Simulation summary

Experimentally, LiTaO3 (R3c) has a bulk modulus of 126.36 GPa (trigonal, 298 K, adiabatic, Hill average of single-crystal elastic constants).
Task: estimate the r²SCAN result for LiNbO3-type LiTaO<sub>3</sub>.
Answer: bulk modulus 133 GPa

Task: estimate the r²SCAN result for CsAuF6 (F-43m).
Answer: density 3.90 g/cm³, energy above competing phases 31 meV/atom and cohesive energy 2.86 eV/atom

Task: estimate the r²SCAN+rVV10 result for NaAgO2 (C2/m).
Answer: net moment 0.00 μB/atom

Q: What does r²SCAN+U+rVV10 give for rhombohedral TiVMo<sub>2</sub>O<sub>6</sub> (R3)?
A: The energy of formation is -2.41 eV/atom.

Q: What does PBE give for KIF6 (Fm-3m)?
A: The volume is 26.1 Å³/atom.

Experimentally, CaSO4 (CaSO4 II (anhydrite), Cmcm) has a density of 2.96 g/cm³. Experimentally, CaSO4 (Cmcm) has a cohesive energy of 2887.8 kJ/mol (298 K, standard enthalpy of atomisation).
Q: What does r²SCAN give for tetragonal CaSO<sub>4</sub> (I4<sub>1</sub>/amd)?
A: The density is 3.05 g/cm³, the energy above competing phases is 16 meV/atom and the cohesive energy is 5.11 eV/atom.

Q: What does r²SCAN give for BaMg2CdPb2 (Amm2)?
A: The density is 6.30 g/cm³, the energy above competing phases is 62 meV/atom, the cohesive energy is 2.40 eV/atom and the states at Fermi level is 0.201 per eV per atom.

Q: What does r²SCAN give for rhombohedral Ca<sub>3</sub>In<sub>2</sub>Te<sub>4</sub> (R-3m)?
A: The computed least direct gap is 1.63 eV.

Q: What does PBEsol against the same mixture give for trigonal LiLuGe<sub>2</sub>O<sub>6</sub> (P-31c) (compare: mixture)?
A: The energy in PBEsol above the mixture of its competing phases is 48 meV per atom.

Q: What does r²SCAN+rVV10 give for Rb2CuBr6 (C2/c)?
A: The largest atomic moment is 0.49 μB, the magnetisation is 0.00 T and the lead of parallel spins over the best other order is -1 meV per magnetic atom.

Q: What does r²SCAN give for orthorhombic Li<sub>4</sub>IrO<sub>4</sub> (Pmmm)?
A: The largest atomic moment is 0.88 μB, the magnetisation is 0.00 T and the lead of parallel spins over the best other order is -125 meV per magnetic atom.

Task: estimate the r²SCAN+U result for Sr2FeO3Cl (I4mm).
Answer: density 4.34 g/cm³ and energy above competing phases 58 meV/atom

Task: estimate the r²SCAN+rVV10 result for rhombohedral Cs<sub>4</sub>ZnAs<sub>2</sub> (R-3m).
Answer: volume 44.3 Å³/atom

Q: What does r²SCAN give for Ta2Os (I4/mcm)?
A: The energy of formation is -0.14 eV/atom.

Task: estimate the r²SCAN result for tetragonal CaAl<sub>2</sub>O<sub>4</sub> (I-4).
Answer: shear modulus 33 GPa and Young's modulus 86 GPa

Task: estimate the r²SCAN result for rhombohedral Ca<sub>4</sub>PbO<sub>5</sub> (R-3m).
Answer: computed band gap 2.46 eV

Q: What does r²SCAN+U give for K2CoPdF6 (P4/mmm)?
A: The energy of formation is -2.40 eV/atom.

Q: What does r²SCAN give for cubic YHg (Pm-3m)?
A: The shear modulus is 31 GPa and the Young's modulus is 81 GPa.

Task: estimate the r²SCAN+rVV10 result for cubic Sr<sub>2</sub>CuFeO<sub>6</sub> (Fm-3m).
Answer: net moment 0.00 μB/atom

Q: What does HSE06 give for monoclinic Lu<sub>10</sub>O<sub>11</sub>(SeO<sub>3</sub>)<sub>4</sub> (C2/c)?
A: The computed band gap is 5.64 eV.

Experiment gives Fe0.5Cr0.5 (alloy, Im-3m) a saturation moment per atom of 0.93 μB (saturation magnetisation at 0 K).
Q: What does PBE give for tetragonal CrFe (P4/mmm)?
A: The net moment is 0.35 μB/atom.

Task: estimate the r²SCAN+U result for orthorhombic CuMn<sub>2</sub>F<sub>6</sub> (Cmc2<sub>1</sub>).
Answer: computed least direct gap 0.75 eV

Q: What does r²SCAN give for Ca5Os2H12 (Cm)?
A: The energy of formation is -0.59 eV/atom.

Task: estimate the r²SCAN result for rhombohedral Mg<sub>3</sub>Ni<sub>4</sub>O<sub>8</sub> (R-3m).
Answer: largest atomic moment 1.65 μB, magnetisation 0.00 T and lead of parallel spins over the best other order -7 meV per magnetic atom